Simulation summary

- trigonal CsCdTlCl₆ (space group P312, no. 149): r2SCAN V/N 34.9 Å3/atom
- Rh2Ge (space group P-62m): rSCAN V/N 14.3 Å3/atom [expt.: Rh2Ge (Pnma): volume = 13.73 Å³/atom (diffraction)]
- wurtzite InAs (space group P63mc): PBEsol V/N 28.2 Å3/atom [expt.: InAs (F-43m): volume = 27.79 Å³/atom (diffraction)]
- trigonal ScPbIO₆ (space group P312, no. 149): MS1 V/N 14.9 Å3/atom